DFT results

formula & symmetry & system & lab value & functional & remark & result \\
\hline
L12 FePd3 & - & Rh-on-Pd substitution (Rh_Pd), 1 in 24 & - & DFT-PBEsol & doubtful & net spin moment of the cell 34.11 μB \\
SrTeF6(100) & C2/m & 4.5 Å film & - & DFT-r2SCAN & - & ionization energy 6.73 eV \\
MgSc2N(10-10) & P63/mmc & 8.3 Å film & - & r2SCAN+rVV10 & - & density of states within about 0.2 eV of the Fermi level 0.902 states/eV per atom \\
Ti3VCN3 & R3m & (11-20) surface, 7.4 Å film & - & r2SCAN+D3(BJ) & doubtful: it includes the strain energy of another functional's geometry & surface energy 3.51 J/m2 \\
InAl5P6 & C222 & neutral P vacancy (next to 3 Al and 1 In), 24-atom cell & - & DFT-PBEsol & doubtful: the moment doesn't fit the electron count, so bands are partly filled on this k-mesh & net spin moment of the cell 0.777 μB; largest spin moment on one atom 0.047 μB \\
La2GaN3(001) & C2/c & 5.9 Å film & - & DFT-HSE06 & - & ionization energy 4.27 eV \\
Pb6SeS3Te2 & C2 & - & - & DFT-HSE06 & - & volume 29.7 Å³/atom \\
Ti2NbMoC4 & R-3m & - & - & PET-OMAD-S (machine-learned potential) & - & shear modulus (Hill average) 157.4 GPa; Young's modulus (Hill average) 394.8 GPa; elastic constant C11 472.8 GPa; elastic constant C12 144.1 GPa; elastic constant C13 183.2 GPa; elastic constant C33 439.5 GPa \\
RhPdBi4(101) & P4/mmm & 3.9 Å film & - & r2SCAN+SOC & - & work function 4.22 eV \\
Sc2Ni4GaGe3 & P-4m2 & - & - & r2SCAN+SOC & - & density of states within about 0.4 eV of the Fermi level 0.578 states/eV per atom \\
Pd2Pb & Pnma & - & - & PET-MAD-S 1.6 (machine-learned potential) & - & volume 18.1 Å³/atom \\
K2Cd3SnP4 & P1 & neutral Cd on the K site (Cd_K) (6-fold site), 30-atom cell & - & DFT-r2SCAN & - & mean outward shift of the defect site's first shell of neighbours -0.087 Å; largest shift of a host atom 0.240 Å \\
Fr2NaRhF6 & Fm-3m & Pb substituting for Na, 1 in 4 & - & DFT-r2SCAN & - & net spin moment of the cell 1 μB; largest spin moment on one atom 0.262 μB \\
NaCuZr2F11 & P-1 & neutral Ar interstitial, 30-atom cell & - & r2SCAN+rVV10 & - & calculated widest gap near the Fermi level 3.153 eV; calculated gap between filled and empty levels 1.514 eV \\
HfTiAuCu(110) & P4mm & 6.9 Å film & - & r2SCAN+SOC & - & calculated band gap 0.00 eV \\
Li4SeO5 & C2/c & - & - & DFT (LDA) & - & calculated smallest direct gap 2.888 eV \\
rhombohedral beta-CuCNS & - & Ge-on-C substitution (Ge_C), 1 in 13 & undoped CuCNS (beta, hexagonal (rhombohedral), R3m): band gap 3.6 eV (powder, UV-visible absorption) & M06-2X & doubtful & calculated widest gap near the Fermi level 4.082 eV \\
BaBePH & P3m1 & (11-20) surface, 17.9 Å film & - & rVV10+SOC & - & electron affinity 2.44 eV \\
HfCo4As2(100) & P42/mnm & 7.0 Å film & - & DFT-PBEsol & - & surface energy 2.18 J/m2 \\
Y3IrPd2Al3 & P-62m & (10-10) surface, 6.0 Å film & - & DFT-HSE06 & - & work function 2.86 eV \\
Na6MgSn2(010) & C2/m & 10.9 Å film & - & DFT-r2SCAN & - & mean distance to the nearest neighbour 3.037 Å; distance between the film's outermost nuclei 8.507 Å; shortest distance between two atoms 2.743 Å \\
YPd5Si & P4/mmm & neutral Si on the Pd site (Si_Pd) (11-fold site), 28-atom cell, from the pure elements & - & PET-MAD-S 1.6 (machine-learned potential) & - & defect formation energy 1.28 eV \\
IrRhCo2(100) & I-4m2 & 5.4 Å film & - & DFT-r2SCAN & - & density of states within about 0.2 eV of the Fermi level 1.053 states/eV per atom; spin polarisation near the Fermi level -27.36 %; largest spin moment on one atom 2.158 μB \\
ordered FeCo2In0.75Ga0.25 & Pm-3m & - & - & OFR2 & - & density of states within about 0.4 eV of the Fermi level 0.529 states/eV per atom; spin polarisation near the Fermi level -14.82 %; largest spin moment on one atom 2.924 μB \\
Ga9NAs8 & P31m & neutral As interstitial, 36-atom cell & - & DFT-PBEsol & doubtful & net spin moment of the cell 0.125 μB; largest spin moment on one atom 0.018 μB \\
WMo2Al8 & C2/m & Ga substituting for Al (next to 8 Al, 3 Mo and 1 W), 1 in 24 & - & WC & - & density of states within about 0.4 eV of the Fermi level 0.204 states/eV per atom \\
Ag3Cu4(100) & I4/mmm & 5.7 Å film & - & HSE12s & doubtful: it includes the strain energy of another functional's geometry & surface energy 1.07 J/m2 \\
Nb2CSi & P63/mmc & (11-20) surface, 6.4 Å film & - & rev-vdW-DF2 & doubtful: it includes the strain energy of another functional's geometry & surface energy 2.73 J/m2 \\
Ti2GaC & R-3m & neutral C self-interstitial (C_i), 64-atom cell, from the pure elements & - & DFT-PBEsol & - & defect formation energy 1.27 eV \\
Na2MnSiSe4 & P-4 & neutral Mn on the Na site (Mn_Na) (site 3 of 3), 32-atom cell & - & HISS & - & calculated widest gap near the Fermi level 2.857 eV; calculated gap between filled and empty levels 0.258 eV; net spin moment of the cell 4 μB; largest spin moment on one atom 4.580 μB \\
NaCuC2 & P4/mmm & - & - & PBEsol+D3(BJ) & doubtful: it includes the strain energy of another functional's geometry & energy of formation 0.52 eV/atom \\
Ga3NPAs & Imm2 & - & - & DFT-PBEsol & - & lowest optical phonon at the zone centre (negative if imaginary) 71.67 cm⁻¹ \\